Calculated properties

We ran HISS on Ca2LaAlN in P4/mmm (remark: without LO-TO splitting) and found that its highest optical phonon frequency at Γ is 248 cm⁻¹.
We ran GFN1-xTB (tight binding) on AlB$_{4}$N$_{5}$ in No. 119 (remark: without LO-TO splitting) and found that its highest optical phonon frequency at Γ is 1091 cm⁻¹.
We ran DFT-PBEsol on Li2HgSiS3Se in Cm (remark: without LO-TO splitting) and found that its highest optical phonon frequency at Γ is 519 cm⁻¹.
When yttrium mononitride in No. 194 (+4.5% shear strain between [1-100] and [11-20]) is calculated with DFT-PBEsol (remark: without LO-TO splitting), the highest optical phonon frequency at Γ is 438 cm⁻¹.
When CaYC4 in Cmmm (+2% uniaxial strain along [001]) is calculated with DFT-r2SCAN (remark: without LO-TO splitting), the highest optical phonon frequency at Γ is 1822 cm⁻¹.
We ran rVV10 on InGaTe2 in P3m1 (remark: without LO-TO splitting) and found that its highest optical phonon frequency at Γ is 228 cm⁻¹.
We ran MACE-MPA-0 (machine-learned potential) on MoCu$_{4}$ intermetallic in No. 166 (on the lattice of MoPd4) (remark: without LO-TO splitting) and found that its highest optical phonon frequency at Γ is 147 cm⁻¹.
We ran DFT-PBEsol on NbP2 in C2/m (+1.2% uniaxial strain along [010]) (remark: without LO-TO splitting) and found that its highest optical phonon frequency at Γ is 439 cm⁻¹.
When ZrSn$_{3}$S$_{7}$Se in No. 156 is calculated with rVV10 (remark: without LO-TO splitting), the highest optical phonon frequency at Γ is 328 cm⁻¹.
When Mg$_{4}$SnTe$_{5}$ (magnesium tin telluride) in No. 139 is calculated with DFT-PBEsol (remark: without LO-TO splitting), the highest optical phonon frequency at Γ is 214 cm⁻¹.
We ran PET-OMat-S (machine-learned potential) on LaCoNiP$_{2}$ (lanthanum cobalt nickel phosphide) in No. 119 (-1% biaxial strain in the (001) plane) (remark: without LO-TO splitting) and found that its highest optical phonon frequency at Γ is 339 cm⁻¹.
We ran DFT-PBEsol on TaSiP2 in Amm2 (remark: without LO-TO splitting) and found that its highest optical phonon frequency at Γ is 463 cm⁻¹.
When ordered Sn$_{0.125}$Ge$_{0.75}$Si$_{0.125}$ in No. 156 is calculated with N12 (remark: without LO-TO splitting), the highest optical phonon frequency at Γ is 361 cm⁻¹.
When GePbS$_{4}$ in No. 82 is calculated with DFT-PBEsol (remark: without LO-TO splitting), the highest optical phonon frequency at Γ is 381 cm⁻¹.
We ran DFT-PBEsol on MnRe$_{3}$Ga$_{4}$Si$_{4}$ (manganese rhenium gallium silicide) in No. 107 (+3% uniaxial strain along [110], other dimensions held) (remark: without LO-TO splitting) and found that its highest optical phonon frequency at Γ is 432 cm⁻¹.
We ran HSE06+D3 on Hf$_{2}$PtS$_{6}$ (hafnium platinum sulfide) in No. 164 (+2% uniaxial strain along [11-20]) (remark: without LO-TO splitting) and found that its highest optical phonon frequency at Γ is 350 cm⁻¹.
We ran DFT-PBEsol on Hf$_{2}$Pt$_{3}$ intermetallic in No. 139 (remark: without LO-TO splitting) and found that its highest optical phonon frequency at Γ is 173 cm⁻¹.
We ran DFT (LDA) on rocksalt indium monoselenide in No. 225 (+2% uniaxial strain along [001]) (remark: without LO-TO splitting) and found that its highest optical phonon frequency at Γ is 115 cm⁻¹. In the lab, unstrained InSe (gamma (layered), R3m) shows a highest zone-centre phonon of 227 cm⁻¹ (Raman).
When CdTiSeO6 in P312 is calculated with DFT-HSE06 (remark: without LO-TO splitting), the highest optical phonon frequency at Γ is 725 cm⁻¹.
When mercuric telluride in No. 136 (+0.5% biaxial strain in the (001) plane) is calculated with Stillinger-Weber (force field) (remark: without LO-TO splitting), the highest optical phonon frequency at Γ is 202 cm⁻¹. Experiment gives HgTe (zinc blende, F-43m) a highest zone-centre phonon of 116 cm⁻¹ (film, 1.5 K, resonant Raman scattering).
We ran MACE-MPA-0 (machine-learned potential) on TaFeIr2 in I-4m2 (remark: not the ground state; without LO-TO splitting) and found that its highest optical phonon frequency at Γ is 184 cm⁻¹.
We ran DFT-PBEsol on Cs$_{2}$SrS$_{2}$O$_{8}$ in No. 166 (remark: without LO-TO splitting) and found that its highest optical phonon frequency at Γ is 1140 cm⁻¹.
When Cd$_{2}$SnS$_{2}$Te in No. 156 is calculated with PET-MAD-S 1.6 (machine-learned potential) (remark: without LO-TO splitting), the highest optical phonon frequency at Γ is 233 cm⁻¹.
When ordered Sn$_{0.25}$Si$_{0.75}$ in No. 164 (+4.5% uniaxial strain along [0001]) is calculated with DFT-r2SCAN (remark: without LO-TO splitting), the highest optical phonon frequency at Γ is 445 cm⁻¹.